Calculated properties

Task: estimate the DFT-HSE06 result for CoTiO3 (cobalt(II) titanate) (#148).
Answer: largest spin moment on one atom 2.600 μB
In experiments on it, the ordered moment is 3.08 μB (for Co, at 1.5 K, by neutron diffraction, on a powder).

Q: What does DFT (LDA) give for hexagonal perovskite rubidium nickel chloride (remark: not the ground state)?
A: The largest spin moment on one atom is 1.402 μB.
In the lab, it shows an ordered moment of 1.5 μB (hexagonal, for Ni, 4.2 K).

Task: estimate the PBE+D3(BJ) result for a neutral Al vacancy (next to 1 Al and 3 S) in Al2SeS (#187) (under +1.5% of biaxial strain in the (0001) plane (on the ordered crystal's own axes), 32-atom cell).
Answer: largest spin moment on one atom 0.068 μB

Q: What does PBE+U give for CdCuF4 (I4/mcm)?
A: The largest spin moment on one atom is 0.769 μB.